Computed values

[PBE] Al₆CoY₂ [Fm-3m]: volume per atom = 18 Å³ per atom
[r2SCAN] SrAgSb [P63/mmc], no spin: formation energy from the elements = -0.9 eV atom⁻¹
[r2SCAN] VCu₂TlO₄ [P4₂/m]: magnetic moment = 0.0 μB/atom
[LDA] Li2GeO3 [C2/c]: calculated E_g (direct) = 4.96 eV; vs measured: Li2GeO3 (Cmc21): optical gap 6.0 eV
[r2SCAN+U] Fe₂O₃ [C2/c]: formation energy from the elements = -1.6 eV atom⁻¹; vs measured: Fe2O3 (R-3c): formation enthalpy -824.2 kJ/mol
[r2SCAN] Al₃Ti₂Zr₃ [P6₃/mcm]: magnetic moment = 0.0 μB/atom
[r2SCAN] Rb₃Sb₃As₄ [R3]: formation energy from the elements = -0.4 eV atom⁻¹
[r2SCAN0] TlPF₆ [R-3m]: magnetic moment = 0.0 μB/atom
[r2SCAN+rVV10] OsCrSr₂O₆ [Fm-3m]: largest atom-resolved magnetic moment = 2.18 Bohr magnetons, μ_0M_s = 0.00 T, E(lowest non-FM order) − E(FM) = -340 meV per magnetic atom; vs measured: OsCrSr2O6 (R-3): ordered moment 2.03 μB (for Cr, 2 K, neutron powder diffraction), saturation moment per atom 0.022 μB (polycrystal, 4.5 K, vibrating-sample magnetometry up to 35 T)
[r2SCAN] ordered MnSe₀.₂₅S₀.₇₅ [P-43m]: formation energy from the elements = -1.1 eV atom⁻¹
[r2SCAN] orthorhombic TiY₂O₅ (210): surface energy γ = 0.9 J m⁻²
[PBE] Nb₂Ta₃B₆ [Amm2]: volume per atom = 11 Å³ per atom
[r2SCAN] K2CaPdF6 [R-3]: volume per atom = 16 Å³ per atom
[HSE06] Ta₂SrO₆ [P-31m]: calculated E_g (direct) = 6.05 eV; vs measured: Ta2SrO6 (orthorhombic, Pnma): band gap 4.4 eV
[r2SCAN+rVV10] FeCuI₃ [C222₁]: largest atom-resolved magnetic moment = 3.39 Bohr magnetons, μ_0M_s = 0.00 T, E(lowest non-FM order) − E(FM) = -26 meV per magnetic atom
[PBE] Na₂H₂O [P4₂/m]: formation energy from the elements = -0.8 eV atom⁻¹
[HSE06] YH₂BO₄ [Fdd2]: calculated E_g (direct) = 6.81 eV
[r2SCAN] Ni₄KTe₂Se₂ [I4/mmm]: calculated band gap E_g = 0.0 eV
[HSE06 with spin-orbit coupling] Li2SrAs2 [I4/mmm]: HSE06 direct–fundamental gap difference including SOC = 0.70 eV, spin–orbit lowering of the HSE06 gap E_g = 0.00 eV
[HSE06] ZnCsAsO₄ [Pna2₁]: calculated band gap E_g = 5.2 eV
[r2SCAN] Mg2Ru3IrSi2 [P-4m2]: compression modulus = 219 GPa
[r2SCAN] Co₁₅Mn₂La₂ [R-3m]: formation energy from the elements = 0.0 eV atom⁻¹
[r2SCAN] SnNi₄AsP₂ [Pmn2₁]: volume per atom = 14 Å³ per atom
[PBE] CrBa₂RbTe₄Br [I4/mcm]: ρ = 4.84 g cm⁻³, energy above the convex hull of competing phases = 126 meV/atom, E_coh = 3.33 eV atom⁻¹, N(E_F) = 0.14 per eV per atom
[r2SCAN+U] MnO₂H [Cmc2₁]: magnetic moment = 0.0 μB/atom
[PBE] Ag₂Te [P2₁2₁2₁]: calculated band gap E_g = 0.3 eV; vs measured: Ag2Te (P21/c): band gap 0.02 eV
[r2SCAN+U] MnCoF₄ [P2/m]: formation energy from the elements = -2.6 eV atom⁻¹
[r2SCAN+rVV10] VHfF₈ [Cccm]: modulus of rigidity (G) = 23 GPa, elastic modulus = 59 GPa
[r2SCAN+U] TiFe₁₁Ni₁₂O₃₂ [R32]: volume per atom = 10 Å³ per atom
[r2SCAN] CrLiSe₂ [Pnma]: magnetic moment = 0.0 μB/atom
[r2SCAN] NiB [I41/amd]: compression modulus = 277 GPa
[r2SCAN+rVV10] NH₄CoF₃ [I4/mcm]: maximum altermagnetic splitting ΔE_max = 0.02 eV, average altermagnetic spin splitting = 0.003 eV, E(lowest non-altermagnetic order) − E(lowest altermagnetic order) = 60.7 meV per magnetic atom